First-principles data

Task: estimate the PBEsol result for the hafnium titanium oxide HfTi3O8 (space group P2) ((001)-plane biaxial strain: +1%).
Answer: hole mass (harmonic mean over directions) 1.813 m_e, energy relative to the unstrained cell 2.010 meV/atom and mean in-plane stress, positive in tension 3.283 GPa

Q: What does PBE give for Cr6Co16Ge7 (space group Fm-3m)?
A: The largest spin moment on one atom is 2.680 μB.

Task: estimate the PBE result for CdZn3S2Te2 (space group Cmm2).
Answer: hole mass (harmonic mean over directions) 0.210 m_e

Q: What does vdW-DF give for AsAlNSb (space group P3m1) (remark: doubtful)?
A: The density of states within about 0.2 eV of the Fermi level is 0.069 states/eV per atom.

Q: What does PBEsol give for the hafnium vanadium nitride Hf2VN3 (space group P2/m)?
A: The energy of formation is -1.7 eV per atom.

Q: What does PBE give for Ta4Ru2C3N3 (space group P-62m) ((10-10)-plane biaxial strain: -1.5%)?
A: The calculated band gap is 0.0 eV.

Q: What does PBE+D3(BJ) give for the bismuth aluminum sulfide BiAlS3 (space group R3c)?
A: The volume is 21 Å³ per atom.

Q: What does PBEsol give for FeCoB2 (space group Amm2)?
A: The density is 7.351 g/cm³, the mean distance to the nearest neighbour is 1.959 Å, the lattice constant a is 3.001 Å, the lattice constant b is 2.830 Å, the lattice constant c is 7.256 Å and the mean distance from the Co site to its 7 nearest neighbours is 2.103 Å.

Q: What does PBEsol give for WSiC2 (space group P-4m2)?
A: The bulk modulus is 223 GPa.

Q: What does revPBE give for a sheet of SnSb2S2Te2 (+1% biaxial strain in its plane)?
A: The energy relative to the unstrained cell is 1.067 meV/atom and the mean in-plane stress, positive in tension is 0.862 N/m.

Task: estimate the optB88-vdW result for InGaTe2 (space group R3m).
Answer: energy of formation -0.3 eV per atom

Q: What does LDA give for the barium scandium silicide BaSc4Si3 (space group P4/mmm) (remark: doubtful: it includes the strain energy of another functional's geometry)?
A: The energy of formation is -0.5 eV per atom.

Task: estimate the vdW-DF-cx result for rocksalt scandium(III) nitride (cell parameters taken from HfN) (remark: without LO-TO splitting).
Answer: top optical phonon 294 cm⁻¹
Experimentally, ScN (Fm-3m) has a highest zone-centre phonon of 340.7 cm⁻¹ (film, spectroscopic ellipsometry).

Q: What does GFN1-xTB (tight binding) give for an atomically thin sheet of W2S3Se (uniaxial ε = +0.5% along the shortest lattice translation)?
A: The energy relative to the unstrained cell is 0.259 meV/atom and the uniaxial stress, positive in tension is 0.550 N/m.

Q: What does PBEsol give for TiNiCu2Al8 intermetallic (space group P422) ((110)-plane biaxial strain: -2.4%)?
A: The density of states within about 0.4 eV of the Fermi level is 0.449 states/eV per atom, the energy relative to the unstrained cell is 8.011 meV/atom and the mean in-plane stress, positive in tension is -3.853 GPa.

Q: What does WC give for the rubidium silver iodide RbAgI2 (space group P-3m1) (1 GPa) (remark: without LO-TO splitting)?
A: The top optical phonon is 108 cm⁻¹.